Computed values

Formula  Space group  Case  Method  Remark  Result  lab value
SiO$_{2}$  Pna2$_{1}$  +2.25% shear strain between [100] and [010]  GGA-PBE  -  theoretical min. direct gap 5.647 eV  unstrained SiO2 (P42/mnm): optical gap 8.75 eV (single crystal, 290 K, optical absorption threshold)
Ta3V7Ge6  P-62m  +1.5% biaxial strain in the (10-10) plane  optB86b-vdW  -  electronic density of states near the Fermi level (within about 0.4 eV) 0.738 states/eV per atom  -
ZrW$_{2}$N$_{3}$  Immm  on the lattice of ZrTi2N3  MS2  -  electronic density of states near the Fermi level (within about 0.2 eV) 0.529 states/eV per atom  -
Cr$_{2}$PtSe$_{2}$Te$_{4}$  P3m1  -  HSEsol  -  largest atomic spin magnetic moment 3.309 Bohr magnetons  -
ordered HgS$_{0.5}$Se$_{0.25}$Te$_{0.25}$  P3m1  P3m1 order with 10% unlike pairs  GGA-PBE  doubtful: it includes the strain energy of another functional's geometry  E$_{f}$ -0.2 eV per atom  -
FePtPd$_{2}$  Fm$\bar{3}$m  at 2 GPa  r²SCAN  -  net magnetic moment μ 1.0 μB/atom  -
MgCd$_{2}$Te$_{3}$  P3m1  +1% biaxial strain in the (0001) plane  GGA-PBEsol  -  lowest q = 0 optical phonon frequency ν$_{opt}$ (minus sign if imaginary) 24.35 cm^-1  -
ordered Cd$_{0.5}$Zn$_{0.5}$SnO$_{3}$  R3  +1.5% biaxial strain in the (10-10) plane  SevenNet-l3i5 (machine-learned potential)  -  mean atomic volume 13 Å³/atom  -
MnNiF$_{4}$  Cmmm  -  GGA-PBE  -  E$_{f}$ -2.1 eV per atom  -
ordered Ga$_{0.25}$Al$_{0.75}$N  P$\bar{4}$3m  -1.6% biaxial strain in the (001) plane  GGA-PBEsol  -  lowest q = 0 optical phonon frequency ν$_{opt}$ (minus sign if imaginary) 242.8 cm^-1; mean electronic dielectric constant ε$_{∞}$ 4.873; mean long-wavelength refractive index 2.208; double refraction (n$_{e}$ − n$_{o}$) 0.002  -
Cs2ClBr  P4/mmm  +1.5% biaxial strain in the (001) plane  GGA-PBEsol  -  lattice parameter along the a axis 5.966 Å; unit-cell parameter c 4.130 Å; mass per unit volume 4.306 g/cc; average nearest-neighbor distance 3.628 Å; shortest Cl nearest-neighbour distance 3.628 Å; maximum first-shell bond length around chlorine 3.628 Å  -
RuO2  P42/mnm  -  r²SCAN  -  lattice parameter along the a axis 4.483 Å; unit-cell parameter c 3.113 Å; mass per unit volume 7.064 g/cc; average nearest-neighbor distance 1.936 Å; shortest O nearest-neighbour distance 1.936 Å; maximum first-shell bond length around oxygen 1.986 Å  a = 4.51, c = 3.11 Å (tetragonal), density 7.05 g/cm³ (tetragonal, 298 K)
MnPtGa  P63/mmc  -2.4% biaxial strain in the (0001) plane  LDA  -  mean atomic volume 13 Å³/atom  unstrained MnPtGa (P63/mmc): volume 15.08 Å³/atom (diffraction)
LiMn$_{3}$Co$_{2}$O$_{8}$  Cm  -  PBE+U  -  net magnetic moment μ 0.7 μB/atom  -
BiSbSTe$_{2}$  Pm  +2.25% biaxial strain in the (001) plane  GGA-PBEsol  -  maximum first-shell bond length around antimony 2.770 Å; strain perpendicular to the (001) plane -2.975 %  -
Ag$_{2}$PdP$_{2}$O$_{7}$  C2/c  -1% biaxial strain in the (010) plane  LDA  -  mean atomic volume 13 Å³/atom  unstrained Ag2PdP2O7 (C2/c): volume 13.71 Å³/atom (293 K, diffraction)